Computed values

Formula & Space group & Method & Remark & Result & experiment \\
\hline
O'3-NaNiO2 & C2/m & r²SCAN+U & - & bulk modulus K 126 GPa & bulk modulus = 119.6 GPa (monoclinic Jahn-Teller distorted layered, 290 K, high-pressure neutron powder diffraction) \\
Li₂MnVP₂O₈ & P2₁/m, no. 11 & Boltzmann equation in r²SCAN & without scattering by spins & ratio of κ_L in the most conductive direction to that in the least conductive at 300 K (Boltzmann transport, r²SCAN) 1.27; lattice thermal conductivity along the least conductive direction at 300 K (BTE, r2SCAN) 2.47 W/(m K); average lattice thermal conductivity at 300 K (r2SCAN) 2.79 W/(m K) & - \\
Lu₅Se₄ & R3̄m, no. 166 & r²SCAN & - & magnetic moment 0.04 μB per atom & - \\
SnZn₈Au₆ & R3̄, no. 148 & r²SCAN & - & bulk modulus K 104 GPa & - \\
Mn2AlCr3S8 & R-3m & Boltzmann equation in r²SCAN & without scattering by spins & ratio of κ_L in the most conductive direction to that in the least conductive at 300 K (Boltzmann transport, r²SCAN) 1.10; lattice thermal conductivity along the least conductive direction at 300 K (BTE, r2SCAN) 15.43 W/(m K); average lattice thermal conductivity at 300 K (r2SCAN) 16.45 W/(m K) & - \\
Hf₂Se₃ & Cc, no. 9 & G0W0 from r²SCAN & - & G0W0/r2SCAN relative band narrowing at E_F -1 %; occupied bandwidth from G₀W₀ on top of r²SCAN 1.34 eV; Fermi-level renormalisation factor Z from single-shot GW on r²SCAN 0.689 & - \\
Fe3Rh5 & Cmmm & r²SCAN & - & mass per unit volume 10.47 g/cc; energy relative to competing phases 62 meV per atom; cohesive energy E_c 5.27 eV atom⁻¹; density of states at the Fermi energy 0.65 per eV per atom & - \\
AlMn₃Mg₂ & P6₃/mmc, no. 194 & r²SCAN & - & bulk modulus K 62 GPa & - \\